{"compound": "CuPt-ordered GaInP2", "method": "PBEsol", "bulk modulus [GPa]": 74}
{"compound": "hcp lutetium", "system": "under an applied pressure of 0.5 GPa", "method": "PET-OMAD-S (machine-learned potential)", "elastic constant C44 [GPa]": 22.28, "Poisson's ratio (Hill average)": 0.265, "longitudinal speed of sound in a polycrystal [km/s]": 2.816, "transverse speed of sound in a polycrystal [km/s]": 1.593, "elastic Debye temperature [K]": 176.3, "experimental value": "Lu (P63/mmc) at ambient pressure: C44 = 26.79 GPa (single crystal, ultrasonic), Poisson's ratio = 0.261 (polycrystal, 295 K), longitudinal speed of sound = 2.765 km/s (293 K), transverse speed of sound = 1.574 km/s (293 K), Debye temperature = 166 K (298 K)"}
{"compound": "half-Heusler InLiGe", "method": "r2SCAN", "calculated band gap [eV]": 0.00}
{"compound": "YVO4", "space_group": "I41/amd", "method": "PBEsol", "volume [Å³/atom]": 13.1, "experimental value": "volume = 13.28 Å³/atom (diffraction)"}
{"compound": "wurtzite ZnS", "space_group": "P63mc", "method": "r2SCAN", "calculated smallest direct gap [eV]": 2.794, "experimental value": "band gap = 3.91 eV (2H, 2 K, gap at Gamma)"}
{"compound": "alpha-boron", "system": "-3% isotropic strain within the (0001) plane", "method": "r²SCAN0", "calculated band gap [eV]": 2.10, "experimental value": "unstrained B (phase not stated): band gap = 1.5 eV (300 K)"}
{"compound": "fcc calcium", "system": "under an applied pressure of 3 GPa", "method": "PBEsol", "remark": "doubtful: the average over energy may be far from the value at the Fermi level itself, and can even change the other way", "density of states within about 0.2 eV of the Fermi level [states/eV per atom]": 1.135}
{"compound": "cubic strontium fluoride", "space_group": "Fm-3m, No. 225", "system": "under an applied pressure of 3 GPa", "method": "LDA", "lowest optical phonon at the zone centre (negative if imaginary) [cm⁻¹]": 258.2}